Calculated properties

Q: What does MACE-MPA-0 (machine-learned potential) give for CALYO [#107]?
A: The mean atomic volume is 11.5 Å^3/atom.

Task: estimate the PET-MAD-S 1.6 (machine-learned potential) result for HgAlGaSe₄ [#82].
Answer: formation enthalpy -0.72 eV atom⁻¹

Q: What does DFT-LDA give for Ga5AlAs6 [Cm] (+1.6% uniaxial strain along [001]) (remark: doubtful: the gap is so narrow that the bands may be inverted)?
A: The hole eff. mass (directional harmonic avg.) is 0.050 m_0.

Task: estimate the DFT (r2SCAN) result for MnP-type NiSi [Pnma] (at 3 GPa).
Answer: lattice parameter a 5.098 angstrom, lattice parameter b 3.324 angstrom, cell parameter along the c axis 5.523 angstrom, ρ_calc 6.157 g/cm3, mean nearest-neighbor separation 2.255 angstrom and shortest Si–neighbor distance in the first coordination shell 2.255 angstrom
As measured, NiSi (B31 (MnP type), Pnma) at ambient pressure has a density of 5.86 g/cm³. As measured, NiSi (Pnma) has a = 5.173, b = 3.338, c = 5.605 Å (diffraction, on the paper's own axes).

Task: estimate the DFT (PBEsol) result for Ba₂LaSbO₆ [#148].
Answer: calculated Eg 4.08 eV

Task: estimate the DFT-LDA result for ordered InSe₀.₅S₀.₅ [#160] (sheared by +2.25% between the [1-100] and [0001] axes).
Answer: calculated Eg 0.31 eV

Task: estimate the DFT (r2SCAN) result for B4 magnesium sulfide.
Answer: mean atomic volume 22.7 Å^3/atom
When MgS (Fm-3m) is measured, the volume is 17.61 Å³/atom (diffraction).

Task: estimate the DFT (r2SCAN) result for HfSnS₄ [#8].
Answer: hole eff. mass (directional harmonic avg.) 1.389 m_0

Q: What does PET-OMAD-S (machine-learned potential) give for TiSiC₂ [#160]?
A: The compression modulus is 180 GPa.

Task: estimate the DFT (PBEsol) result for Fe₂Pd₃Ag₃ [#99].
Answer: density of states within about 0.2 eV of the Fermi energy 1.294 states/eV per atom, spin polarization around the Fermi energy -75.97 % and largest local magnetic moment (spin contribution) 3.299 μB

Q: What does DFT (PBEsol) give for In₂Ga₃AlN₆ [#156]?
A: The CBM effective mass is 0.10 m_0.

Task: estimate the DFT (PBEsol) result for silica [#70].
Answer: maximum first-shell bond length around silicon 1.627 angstrom

Task: estimate the PET-OMat-S (machine-learned potential) result for Sr₃Mg₃N₄ [#10] (constrained to the Ca₃Mg₃N₄ lattice).
Answer: compression modulus 111 GPa

Task: estimate the DFT (r2SCAN) result for Zn2SSe [P3m1].
Answer: lowest zone-center optical phonon frequency (negative if imaginary) 62.73 1/cm

Task: estimate the DFT (PBEsol) result for simple cubic antimony.
Answer: elastic tensor component C44 9.07 GPa

Task: estimate the GFN1-xTB (tight binding) result for GeSi2N4 [Cc] (-1.5% biaxial strain in the (001) plane).
Answer: CBM effective mass 0.72 m_0

Task: estimate the DFT (PBEsol) result for Y3AlIn2N6 [P31m].
Answer: mean atomic volume 15.6 Å^3/atom

Q: What does MACE-MPA-0 (machine-learned potential) give for CrFeO₃ [#148] (+1.2% axial strain in the [0001] direction)?
A: The E(ε) − E(0) is 0.691 meV/atom and the σ_uniaxial (tensile > 0) is 1.788 GPa.

Task: estimate the PBE+D3 result for α-sodium disulfide.
Answer: mean atomic volume 22.2 Å^3/atom
Measurements on NaS (R-3m) find a volume of 26.23 Å³/atom (diffraction).

Task: estimate the PET-OMAD-S (machine-learned potential) result for In6Te7 [P21/m] (remark: without LO-TO splitting).
Answer: ω_max(Γ) 180 1/cm

Q: What does WC give for ordered Sn₀.₂₅Ge₀.₂₅Si₀.₅O₂ [#6]?
A: The calculated Eg is 2.02 eV.

Task: estimate the PET-OMat-S (machine-learned potential) result for Li₃CaMnN₃ [#148].
Answer: mean atomic volume 10.9 Å^3/atom

Task: estimate the hybrid DFT (HSE06) result for a two-dimensional crystal of ordered Zn₀.₅Cd₀.₅PS₃.
Answer: VBM depth below vacuum 6.90 eV

Q: What does DFT (PBE) give for NaLaHf₂O₆ [#123]?
A: The mean atomic volume is 13.8 Å^3/atom.

Q: What does DFT (PBE) give for rutile SnO2 [P42/mnm]?
A: The hole eff. mass (directional harmonic avg.) is 1.504 m_0.

Task: estimate the PET-OMAD-S+D3(BJ) (machine-learned potential) result for Sn2Pt2S7Se [P3m1] (-2.25% biaxial strain in the (0001) plane) (remark: doubtful: it relaxed to a cell whose proportions differ from the given one's by over 8%).
Answer: E(ε) − E(0) 9.133 meV/atom and mean biaxial stress (tension positive) -3.541 GPa

Task: estimate the DFT (PBEsol) result for LaAgTi₂O₆ [#123] (+3.6% equibiaxial strain in (001), other strain components zero) (remark: doubtful).
Answer: hole eff. mass (directional harmonic avg.) 1.597 m_0

Q: What does RPBE give for Co₃RhAl₄ [#229]?
A: The density of states within about 0.2 eV of the Fermi energy is 0.397 states/eV per atom.

Q: What does PBE+D3(BJ) give for SnMoS₄ [#187] (biaxially strained by +2% in the (0001) plane)?
A: The lattice parameter a is 3.434 angstrom, the cell parameter along the c axis is 11.78 angstrom, the ρ_calc is 4.732 g/cm3, the mean nearest-neighbor separation is 2.521 angstrom, the shortest Mo–neighbor distance in the first coordination shell is 2.474 angstrom and the maximum first-shell bond length around molybdenum is 2.474 angstrom.

Task: estimate the GFN1-xTB (tight binding) result for ordered In₀.₇₅Ga₀.₂₅P [#160] (+1.5% axial strain in the [0001] direction).
Answer: E(ε) − E(0) 1.737 meV/atom and σ_uniaxial (tensile > 0) 1.484 GPa

Q: What does GFN1-xTB (tight binding) give for ordered Si₀.₅Sn₀.₅ [#160]?
A: The mean atomic volume is 27.5 Å^3/atom.

Task: estimate the DFT (PBEsol) result for NaYSi2O6 [P4/mmm].
Answer: calculated Eg 4.01 eV